Calculations on A15 V3Ge (space group Pm-3n) (-1.5% biaxial strain in the (001) plane) with LDA yield a cell volume per atom of 12.6 A^3/atom. In the lab, unstrained V3Ge (Pm-3n) shows a volume of 13.48 Å³/atom (diffraction).